Simulation summary

r2SCAN predicts that BeAlSiAs3 (C2) has a calculated least direct gap of 0.83 eV and a calculated band gap with spin-orbit coupling of 0.75 eV.
HSE06 gives Hg4CdTe5 (P3m1) a calculated least direct gap of 0.18 eV. Measurements on Hg0.8Cd0.2Te (alloy, F-43m) find a band gap of 0.16 eV (298 K, optical absorption).
HSE06 predicts that Cr4 O13 Rb2 (P2$_{1}$/c, monoclinic) has a calculated least direct gap of 3.29 eV.
HSE06 gives trirutile magnesium bismuthate a calculated least direct gap of 1.09 eV. Measurements on it find an optical gap of 1.8 eV (at an unstated temperature, on a degenerate n-type polycrystal).
HSE06 predicts that BeCHF$_{2}$ (P$\bar{3}$m1, trigonal) has a calculated least direct gap of 3.92 eV.
r²SCANh predicts that As1 Bi3 Ge5 O18 Pb1 (P1, triclinic) has a calculated least direct gap of 4.05 eV and a density of 6.08 g/cm³.
HSE06 predicts that Ac2 Al1 O6 Sc1 (R$\bar{3}$, rhombohedral) has a calculated least direct gap of 5.77 eV.
HSE06 gives B1 Bi1 O5 Si1 (P3$_{1}$, trigonal) a calculated least direct gap of 5.43 eV and a calculated band gap with spin-orbit coupling of 4.34 eV.
HSE06 predicts that Ca9 O18 Si4 (P2$_{1}$, monoclinic) has a calculated least direct gap of 5.21 eV, a density of 2.84 g/cm³ and an energy above competing phases of 58 meV/atom.
HSE06 predicts that Cu3 In1 O6 Sn1 Zn1 (P6$_{3}$22, hexagonal) has a calculated least direct gap of 1.87 eV, a calculated band gap with spin-orbit coupling of 1.81 eV, a density of 6.28 g/cm³ and an energy above competing phases of 7 meV/atom.
HSE06 gives Cs3 I9 Y2 (P$\bar{3}$m1, trigonal) a calculated least direct gap of 3.79 eV.
HSE06 gives K4 S5 Sc2 (P2$_{1}$/c, monoclinic) a calculated least direct gap of 2.95 eV.
HSE06 gives Ac1 Al3 Te6 (P4/ncc, tetragonal) a calculated least direct gap of 2.06 eV and a calculated band gap with spin-orbit coupling of 1.80 eV.
HSE06 predicts that Cu2 Ge1 Mg1 O4 (Pc, monoclinic) has a calculated least direct gap of 1.71 eV and a calculated band gap with spin-orbit coupling of 1.48 eV.
HSE06 gives Ba2SrB2N4 (Fd-3m) a calculated least direct gap of 3.06 eV and a calculated band gap with spin-orbit coupling of 3.04 eV.
HSE06 gives aluminum oxyhydroxide (R3m, rhombohedral) a calculated least direct gap of 8.05 eV.
HSE06 predicts that Cu2SiSe2S (Cmc21) has a calculated least direct gap of 2.14 eV.
r²SCANh predicts that Al1 Bi3 O6 (P2$_{1}$, monoclinic) has a calculated least direct gap of 4.02 eV and a density of 8.05 g/cm³.
HSEsol gives Ba1 Be1 O2 (R$\bar{3}$c, rhombohedral) a calculated least direct gap of 5.15 eV, a calculated band gap with spin-orbit coupling of 5.13 eV and a density of 5.02 g/cm³.
HSE06 predicts that Ga1 O3 Sb1 (R$\bar{3}$, rhombohedral) has a calculated least direct gap of 4.65 eV and a calculated band gap with spin-orbit coupling of 4.25 eV.
HSE06 predicts that Hg1 Mg3 Se4 (P$\bar{4}$3m, cubic) has a calculated least direct gap of 2.33 eV and a calculated band gap with spin-orbit coupling of 2.20 eV.
r²SCAN+rVV10 predicts that germanium diiodide (P$\bar{3}$m1, trigonal) has a calculated least direct gap of 2.22 eV.
HSE06 predicts that orthorhombic magnesium germanium nitride has a calculated least direct gap of 4.14 eV and a calculated band gap with spin-orbit coupling of 4.14 eV. In experiments on MgGeN2 (Pna21), the band gap is 4.28 eV (film, optical transmittance).
HSE06 predicts that bismuth stannate (Cc, monoclinic) has a calculated least direct gap of 3.77 eV.
r2SCAN gives cerium(IV) silicate (I4$_{1}$/amd, tetragonal) a calculated least direct gap of 1.87 eV.
HSE06 predicts that F2 In2 Mg6 O18 Sb2 Zn5 (I$\bar{4}$, tetragonal) has a calculated least direct gap of 3.16 eV.
HSE06 predicts that orthorhombic ZnSiN2 (Pna21) has a calculated least direct gap of 5.20 eV.
HSE06 gives Al2 Mg3 N8 Si3 (P2$_{1}$, monoclinic) a calculated least direct gap of 4.80 eV.
PBEsol predicts that K1 Na2 O4 Sb1 (P2/c, monoclinic) has a calculated least direct gap of 2.40 eV.
HSE06 predicts that Rb3AuO (Pnma) has a calculated least direct gap of 1.11 eV and a calculated band gap with spin-orbit coupling of 1.04 eV.
HSE06 gives Mg1 O4 Rb1 Sn1 Tl1 (I$\bar{4}$, tetragonal) a calculated least direct gap of 4.21 eV, a density of 5.66 g/cm³ and an energy above competing phases of 95 meV/atom.
r²SCAN+rVV10 predicts that silver tetrachloropalladate (Pbca, orthorhombic) has a calculated least direct gap of 1.39 eV.